| Compound | Symmetry | System | Method | Remark | Result | measured |
|---|---|---|---|---|---|---|
| zirconium oxide (ZrO$_{2}$) | P4$_{2}$/nmc | -1.5% (001) biaxial strain | HSE06@PBE | - | calculated minimum direct band gap 6.301 eV | ZrO2 (tetragonal, P42/nmc): smallest direct gap = 5.87 eV (film, nanostructure, 5 nm layers in Al2O3 nanolaminate, Al2O3 absorption subtracted, optical transmission and reflection) |
| Nb-Mo-Ru compound NbMoRu$_{6}$ | P4/mmm | +3% biaxial strain in (001), no Poisson relaxation | r2SCAN meta-GGA | - | electronic density of states near the Fermi level (within about 0.2 eV) 1.087 states/eV per atom; energy difference ΔE with respect to the unstrained lattice 48.78 meV per atom; average in-plane stress (σ$_{xx}$ + σ$_{yy}$)/2 (tensile > 0) 17.21 GPa | - |
| SrMgOTe | Cmcm | - | revPBE+D3(BJ) | doubtful: it includes the strain energy of another functional's geometry | heat of formation -1.89 eV atom⁻¹ | - |
| ordered Ga$_{0.2}$Al$_{0.8}$As$_{0.6}$Sb$_{0.4}$ | R3m | - | GGA-PBEsol | - | heat of formation -0.24 eV atom⁻¹ | - |
| Al$_{3}$As$_{2}$Sb | P3m1 | -1% (0001) biaxial strain | r2SCAN+D3(BJ) | - | electron band mass 0.40 m_e | - |
| Ge$_{2}$N$_{2}$O | Cmc2$_{1}$ | -1.6% (001) biaxial strain | GGA-PBE | - | energy difference ΔE with respect to the unstrained lattice 4.583 meV per atom; average in-plane stress (σ$_{xx}$ + σ$_{yy}$)/2 (tensile > 0) -3.150 GPa | - |
| ordered Ga$_{0.75}$Al$_{0.25}$N | Pm | pressurized to 15 GPa | GFN1-xTB (tight binding) | - | atomic volume 11.4 Å3/atom | - |
| SrGeTi$_{2}$O$_{6}$ | P4mm | - | MACE-MPA-0 (machine-learned potential) | doubtful: it relaxed to a cell whose proportions differ from the given one's by over 8% | frequency of the lowest Γ-point optical mode (negative values denote imaginary frequencies) 108.1 1/cm | - |
| EuIr4B4 | P42/n | - | PBE+U | - | net spin moment 0.77 μ_B/atom | - |
| MgGe$_{2}$ZrO$_{5}$ | P3m1 | - | optB88-vdW | - | directionally averaged hole effective mass (harmonic mean) 4.292 m_e | - |
| PbMgSSe | R3m | - | GGA-PBE | - | θ$_{D}$ from the mean sound velocity 165.1 K | - |
| PtPd$_{3}$SiGe$_{3}$ | Pm | constrained to the PtNi$_{3}$SiGe$_{3}$ lattice | GGA-PBEsol | - | electronic density of states near the Fermi level (within about 0.2 eV) 0.219 states/eV per atom | - |
| CdZn$_{5}$S$_{3}$Se$_{3}$ | P3m1 | - | MACE-MPA-0 (machine-learned potential) | - | modulus of rigidity (Hill average) 25.58 GPa; VRH Young's modulus 66.94 GPa; elastic tensor component C$_{11}$ 98.59 GPa; elastic tensor component C$_{12}$ 39.70 GPa; elastic tensor component C$_{13}$ 33.92 GPa; elastic tensor component C$_{33}$ 112.0 GPa | - |
| potassium chromite (KCrO$_{2}$) | C2/m | +1% (100) biaxial strain | PET-OMat-S (machine-learned potential) | - | energy difference ΔE with respect to the unstrained lattice 1.563 meV per atom; average in-plane stress (σ$_{xx}$ + σ$_{yy}$)/2 (tensile > 0) 1.958 GPa | - |
| cadmium metastannate (CdSnO$_{3}$) | C2/m | - | DFT-LDA | - | calculated VBM–CBM gap 0.52 eV | CdSnO3 (Pnma): optical gap = 3.0 eV (at an unstated temperature) |
| La$_{2}$ScTiO$_{6}$ (lanthanum scandium titanium oxide) | P4/mmm | - | GGA-PBEsol | - | electronic density of states near the Fermi level (within about 0.2 eV) 0.396 states/eV per atom | - |
| ordered Hf$_{0.25}$Zr$_{0.75}$O$_{2}$ | P-4m2 | under +5.4% shear between [110] and [001] | GGA-PBEsol | - | energy difference ΔE with respect to the unstrained lattice 3.250 meV per atom; shear stress 1.786 GPa | - |
| Sr$_{3}$AsSb | Pm-3m | pressurized to 0.5 GPa | GGA-PBEsol | - | atomic volume 37.6 Å3/atom | - |
| wurtzite indium(III) antimonide | P6$_{3}$mc | - | HSE06 hybrid DFT | - | calculated VBM–CBM gap 0.29 eV | InSb (cubic, F-43m): band gap = 0.18 eV (300 K) |
| wolframite-type zinc tungsten oxide | - | +2% uniaxial strain parallel to [010] | GGA-PBE | - | lattice constant a 4.719 Å; lattice constant b 5.935 Å; lattice constant c 4.949 Å; ρ 7.506 g/cm^3; average nearest-neighbor distance 1.892 Å; shortest Zn–neighbor distance in the first coordination shell 2.064 Å | ZnWO4 (P2/c): a = 4.699, b = 5.729, c = 4.937 Å (single crystal, 293 K, single-crystal X-ray diffraction, on the paper's own axes); unstrained ZnWO4 (sanmartinite, P2/c): density = 7.872 g/cm³ (X-ray density) |
| ordered InSe$_{0.5}$S$_{0.5}$ | P-6m2 | - | PET-OMat-S+D3(BJ) (machine-learned potential) | - | incompressibility 31 GPa | - |
| ordered GaP$_{0.5}$Sb$_{0.5}$ | P-4m2 | - | LAK | doubtful: the result may have an error that comes from the set-up or the analysis; without LO-TO splitting | highest optical phonon frequency at Γ 340 1/cm | - |
| Hf$_{5}$SiN$_{8}$ | I-4 | pressurized to 8 GPa | PET-MAD-S 1.6 (machine-learned potential) | - | atomic volume 12.1 Å3/atom | - |
| In$_{4}$O$_{4}$SeS | P-6m2 | -0.5% (0001) biaxial strain | SevenNet-0 (machine-learned potential) | - | energy difference ΔE with respect to the unstrained lattice 0.413 meV per atom; average in-plane stress (σ$_{xx}$ + σ$_{yy}$)/2 (tensile > 0) -0.838 GPa | - |
| Ce-Ti compound CeTi | R-3m | - | PET-OMat-S (machine-learned potential) | - | atomic volume 22.0 Å3/atom | - |
| SrFe$_{2}$SnO$_{6}$ (strontium iron tin oxide) | P4/mmm | - | r2SCAN+rVV10 | - | electronic density of states near the Fermi level (within about 0.2 eV) 0.270 states/eV per atom; spin polarisation near the Fermi level 25.85 %; maximum site-projected spin moment 3.151 Bohr magnetons | - |
| Ag$_{3}$Cl$_{2}$Br | P-6m2 | - | PBE+D3(BJ) | - | electron band mass 0.23 m_e | - |
| Nb$_{2}$CN | R-3m | - | r2SCAN meta-GGA | - | atomic volume 11.1 Å3/atom | - |
| NbW3CrN5 | P3m1 | -1% biaxial strain in the (0001) plane | GGA-PBE | - | net spin moment 0.06 μ_B/atom | - |
| NiCo2As2Cl2 | Cm | +2.25% shear strain between [010] and [001] | GGA-PBEsol | - | calculated VBM–CBM gap 0.00 eV | - |
| Na$_{3}$Ag$_{3}$FeO$_{4}$ (sodium silver iron oxide) | P6$_{3}$mc | - | PBE+U | - | heat of formation -1.06 eV atom⁻¹ | - |
| HfWO$_{5}$ (hafnium tungsten oxide) | Pm | +1.5% biaxial strain in (100), no Poisson relaxation | GGA-PBE | - | calculated minimum direct band gap 0.593 eV | - |